Computed values

When GaAlSb2 [Cm] (+2% biaxial strain in the (001) plane, other dimensions held) is calculated with r²SCAN+rVV10, the electronic DOS in a window of about ±0.2 eV centered on the Fermi energy is 0.388 states/eV per atom. We ran PET-OMat-S (machine-learned potential) on orthorhombic Pd-Au-Bi compound PdAuBi$_{8}$ [C222] and found that its heat of formation is -0.02 eV per atom. We ran DFT-PBEsol on monoclinic magnesium zinc oxide Mg$_{2}$ZnO$_{3}$ [C2/m] ((001) biaxial strain, ε$_{∥}$ = -3%, ε$_{⊥}$ = 0) and found that its lowest optical phonon frequency at Γ (imaginary shown as negative) is 151.1 cm^-1, its average high-frequency dielectric constant is 3.672 and its n$_{avg}$ (long-wavelength limit, mean over directions) is 1.916. When hexagonal ordered KCd$_{0.5}$Zn$_{0.5}$Bi [P$\bar{6}$m2] is calculated with DFT-PBEsol, the heat of formation is -0.25 eV per atom. When Sc3V3Bi2 [Amm2] is calculated with LAK (remark: doubtful), the electronic DOS in a window of about ±0.2 eV centered on the Fermi energy is 1.033 states/eV per atom. In the lab, BiSeBr (Pnma) shows a density of 6.94 g/cm³ (298 K, X-ray) and a = 8.214, b = 4.108, c = 10.477 Å (powder XRD, on the paper's own axes). We ran DFT (LDA) on BiSeBr [Pnma] and found that its ρ$_{calc}$ is 7.312 g/cm3, its average distance from each atom to its closest neighbor is 2.842 Å, its cell parameter a is 8.000 Å, its cell parameter along the b axis is 4.055 Å, its cell parameter along the c axis is 10.30 Å and its mean distance d$_{avg}$ of the 2 nearest atoms from the Br site is 3.043 Å. We ran TPSS on tetragonal calcium manganese rhenium oxide Ca$_{3}$MnReO$_{7}$ [I4mm] and found that its electronic DOS in a window of about ±0.4 eV centered on the Fermi energy is 0.237 states/eV per atom, its spin polarisation in the vicinity of the Fermi level is 18.67 % and its largest single-site spin moment (m$_{max}$) is 2.855 μ_B. When monoclinic Si$_{3}$GeSn$_{2}$ [Cm] (uniaxial strain ∥ [001]: -1.5%) is calculated with PBE+D3(BJ), the calculated energy band gap is 0.00 eV. We ran PET-OMAD-S (machine-learned potential) on tetragonal lead silicide Pb$_{3}$Si [P$\bar{4}$m2] and found that its heat of formation is 0.38 eV per atom. We ran PET-OMat-S (machine-learned potential) on FePd [P3m1] and found that its heat of formation is 0.01 eV per atom. When cubic LiNaSiH$_{6}$ [F$\bar{4}$3m] is calculated with DFT-PBE, the hole effective mass (harmonic mean over directions) is 0.663 m_0, the VRH shear modulus G is 20.71 GPa, the VRH Young's modulus is 50.50 GPa, the C$_{11}$ is 55.76 GPa and the C$_{12}$ is 17.13 GPa. When Ga2NAs [P3m1] (+1% biaxial strain in the (10-10) plane) is calculated with DFT-PBE, the electronic DOS in a window of about ±0.2 eV centered on the Fermi energy is 0.150 states/eV per atom, the energy relative to the unstrained structure is 1.784 meV per atom, the direction-averaged in-plane stress σ$_{ip}$ (positive for tension) is 1.627 GPa and the average electron speed at the Fermi level is 4.422 10⁵ m/s. In the lab, unstrained Ni3Pt (Cu3Au type, Pm-3m) shows a saturation moment per atom of 0.415 μB (0 K, ordered state). We ran DFT (LDA) on Ni3Pt [Pm-3m] (on the lattice of Ni3Fe) (remark: doubtful) and found that its magnetization M is 0.31 Bohr magnetons per atom. We ran rigid-ion Morse (force field) on orthorhombic ordered Zr$_{0.5}$Ti$_{0.5}$O$_{2}$ [P2$_{1}$2$_{1}$2] (-1.5% biaxial strain parallel to (010)) and found that its energy relative to the unstrained structure is 7.124 meV per atom and its direction-averaged in-plane stress σ$_{ip}$ (positive for tension) is -6.755 GPa. When orthorhombic Ru-Co-Ni-Cu compound Ru$_{3}$Co$_{2}$NiCu$_{2}$ [C222] is calculated with DFT-PBEsol, the average volume per atom is 11.8 Å3/atom. Measurements on ZnO (P63mc) find a highest zone-centre phonon of 552 cm⁻¹ (the silent B1 mode, at 10 K, by inelastic neutron scattering, on a single crystal). When cubic zinc oxide ZnO [F$\bar{4}$3m] ([001]–[110] shear strain: +5.4%) is calculated with DFT (LDA) (remark: without LO-TO splitting), the top zone-centre optical mode is 407 cm^-1. When Ti5Nb2NiSi8 [Pm] (-1% biaxial strain in the (001) plane) is calculated with DFT-r2SCAN, the electronic DOS in a window of about ±0.4 eV centered on the Fermi energy is 0.441 states/eV per atom, the energy relative to the unstrained structure is 2.520 meV per atom and the direction-averaged in-plane stress σ$_{ip}$ (positive for tension) is -2.592 GPa. We ran PBE+U on monoclinic gadolinium palladium phosphide Gd$_{3}$Pd$_{7}$P$_{4}$ [C2/m] and found that its magnetization M is 0.00 Bohr magnetons per atom. We ran EAM (force field) on Co2FeAl [Cmmm] (Cmmm order with 50% unlike pairs) and found that its average volume per atom is 12.2 Å3/atom. We ran PET-OMat-S (machine-learned potential) on monoclinic hafnium vanadium carbide HfV$_{3}$C$_{4}$ [C2/m] and found that its lowest optical phonon frequency at Γ (imaginary shown as negative) is 133.2 cm^-1. We ran rev-vdW-DF2 on hexagonal ordered W$_{0.5}$Mo$_{0.5}$S$_{2}$ [P$\bar{6}$m2] (uniaxial strain ∥ [11$\bar{2}$0]: +1%) and found that its average volume per atom is 18.0 Å3/atom. We ran PET-OMat-S (machine-learned potential) on monoclinic PbSi$_{5}$N$_{8}$ [Pm] (remark: without LO-TO splitting) and found that its top zone-centre optical mode is 981 cm^-1. When a sheet of HfSSe (+2.25% biaxial strain in its plane) is calculated with PET-MAD-S 1.6 (machine-learned potential), the energy relative to the unstrained structure is 10.51 meV per atom and the mean normal membrane stress (tension positive) is 1.773 N/m. As measured, unstrained CuLaOSe (P4/nmm) has a volume of 18.19 Å³/atom (diffraction). When tetragonal CuLaOSe [P4/nmm] (-2% biaxial strain parallel to (001)) is calculated with DFT-PBE, the average volume per atom is 18.0 Å3/atom.